Formula  Symmetry  System  Method  Remark  Result  experiment
cubic calcium gadolinium oxide (CaGd₂O₄)  #227  -  r2SCAN  -  crystal density 6.03 g cm⁻³; decomposition energy (negative if stable) 78 meV/atom; atomisation energy per atom 6.57 eV per atom  -
(110)-oriented B2 PdIn surface  -  -  LDA  -  E_surf 1.04 J m⁻²  -
triclinic Sr₄Sm₄Ga₃AlO₁₆  #2  -  rev-vdW-DF2  4f moments left out  total magnetic moment per atom 0.00 μB per atom  -
triclinic Al₂₃SnB₈N₃₂  #1  -  HSE06  -  calculated band-gap energy (incl. SOC) 1.83 eV  -
monoclinic Hf₄NbC₄N  #8  -  PBEsol  -  shear modulus μ 203 GPa; elastic modulus (E) 486 GPa  -
trigonal nickel gallium selenide (NiGa₂Se₄)  #164  -  HSE06  -  calculated smallest direct gap 1.69 eV  -
(010)-oriented orthorhombic intermetallic La₂NiCu₂ surface  #63  no spin  r2SCAN  -  E_surf 0.62 J m⁻²  -
(102)-oriented monoclinic intermetallic Y₉Co₈Al₇ surface  #6  -  r2SCAN  -  E_surf 1.15 J m⁻²  -
orthorhombic potassium copper neptunium sulfide (KCuNpS₃)  #63  -  r2SCAN  -  atomic volume 23.8 Å³ per atom  volume 23.42 Å³/atom (296 K, diffraction)
trigonal Cs₃VMo₂(SO₄)₆  #147  -  r²SCAN+U  -  crystal density 3.57 g cm⁻³; decomposition energy (negative if stable) 1 meV/atom  -
tetragonal Na₂NdHSiO₄  #140  -  r2SCAN  4f moments left out  total magnetic moment per atom 0.00 μB per atom  -
hexagonal sodium yttrium carbide (NaY₇C₄)  #187  -  r2SCAN  -  heat of formation -0.33 eV per atom  -
hexagonal molybdenum cobalt silicide (Mo₃Co₂Si₃)  #193  -  r2SCAN  -  compression modulus 231 GPa  -
Sc2ZrSi2  P4/mbm  -  r2SCAN  -  heat of formation -0.75 eV per atom  -
(110)-oriented triclinic Ba₃₁CaTi₇SiN₃₂ surface  #1  -  r2SCAN  may be polar  E_surf 0.66 J m⁻²  -
monoclinic lithium lutetium oxide (Li₁₀Lu₁₀O₁₉)  #11  (120) slab  r2SCAN  -  E_surf 1.38 J m⁻²  -
trigonal cadmium zinc sulfide (CdZn₄S₅)  #156  -  G0W0@r²SCAN  -  calculated G₀W₀ quasiparticle band gap 2.85 eV  CdZn4S5 (alloy, F-43m): band gap 3.25 eV (film, 190 nm, optical absorption)
monoclinic CuAlSi₂TeS₅  #3  -  HSE06  -  calculated smallest direct gap 2.32 eV; calculated band-gap energy (incl. SOC) 2.31 eV  -
trigonal W(N₃)₆  #147  -  r²SCAN+rVV10  -  energy of the self-trapped hole level above the valence band maximum 1.06 eV; EST (hole) 0.48 eV  -
rhombohedral SrMn₄(PO₄)₆  #148  -  HSE06  -  atomic volume 11.8 Å³ per atom  -
Mg17Sb4Te11  Imm2  -  r²SCAN+rVV10  -  shear modulus μ 15 GPa; elastic modulus (E) 39 GPa  -
CsBC7  P63/mmc  (0001) surface  PBEsol  may be polar  E_surf 0.48 J m⁻²  -
YWB4  Pbam  -  r2SCAN  -  compression modulus 229 GPa  -
orthorhombic cesium yttrium nitride (CsY₃₀N₃₀)  #69  -  PBEsol, for its lowest face  -  E_surf 0.10 J m⁻²; workfunction ϕ 1.44 eV  -